Q: What does PET-OMat-S (machine-learned potential) give for the Hf-Au compound Hf₂Au in No. 139 (ε_biax = +4.5% in the (001) plane, all other strains zero) (remark: without LO-TO splitting)?
A: The highest phonon wavenumber at q = 0 (without LO–TO splitting) is 141 cm⁻¹.

Task: estimate the Stillinger-Weber (force field) result for Hg₆S₃Se₂Te in No. 156.
Answer: C44 17.96 GPa

Task: estimate the GGA-PBEsol result for Al₂Ga₄Sb₂PN₃ in No. 6.
Answer: cell volume per atom 18.2 Å3/atom

Task: estimate the HSEsol result for β-GeTe.
Answer: calculated electronic band gap 0.59 eV
As measured, GeTe (R3m) has an optical gap of 0.8 eV (crystalline, approximate absorption edge, probably Burstein-shifted above the true gap).

Q: What does PBE0 give for Sr3ZrTi2O9 in P4/mmm (on the lattice of Ba3ZrTi2O9)?
A: The calculated electronic band gap is 3.77 eV.

Q: What does GGA-PBEsol give for the lithium aluminum cobalt selenide LiAlCo₄Se₈ in No. 216?
A: The unit-cell edge length a is 10.06 Å, the ρ is 5.882 g cm⁻³ and the ⟨dNN⟩ is 2.365 Å.

Task: estimate the optB88-vdW result for PtIrCu2 in R3m.
Answer: calculated electronic band gap 0.00 eV

Task: estimate the r²SCAN result for the zirconium molybdenum silicide ZrMoSi₄ in No. 3.
Answer: N(E) within ~0.4 eV of EF 0.264 states/eV per atom

Q: What does DFT-LDA give for the niobium titanium carbide NbTi₃C₄ in No. 166?
A: The N(E) within ~0.2 eV of EF is 0.247 states/eV per atom.

Task: estimate the r²SCAN result for a 2D slab of ordered W₀.₅Mo₀.₅Te₂ (remark: without LO-TO splitting).
Answer: highest phonon wavenumber at q = 0 (without LO–TO splitting) 284 cm⁻¹

Task: estimate the GGA-PBEsol result for ordered Ge₀.₇₅Sn₀.₂₅ in No. 11.
Answer: cell volume per atom 25.7 Å3/atom

Q: What does revPBE give for HfNbV2O8 in P2/m?
A: The magnetization M is 0.25 μ_B/atom.

Task: estimate the r²SCAN result for the yttrium aluminum oxide YAl₃O₆ in No. 146 (uniaxial strain ∥ [0001]: +2.4%).
Answer: cell volume per atom 9.7 Å3/atom

Task: estimate the GGA-PBE result for Hf₂GeO₃ in No. 187.
Answer: N(E) within ~0.2 eV of EF 0.603 states/eV per atom

Q: What does GGA-PBEsol give for ordered Ge₀.₂₅Si₀.₇₅ in No. 115 (remark: without LO-TO splitting)?
A: The highest phonon wavenumber at q = 0 (without LO–TO splitting) is 486 cm⁻¹.
In experiments on Ge0.25Si0.75 (diamond-type random alloy, Fd-3m), the highest zone-centre phonon is 502 cm⁻¹ (film, 300 K, Raman scattering).

Q: What does SevenNet-l3i5 (machine-learned potential) give for IrRuGeSi in No. 99 (ε_biax = -0.5% in the (001) plane)?
A: The cell volume per atom is 13.9 Å3/atom.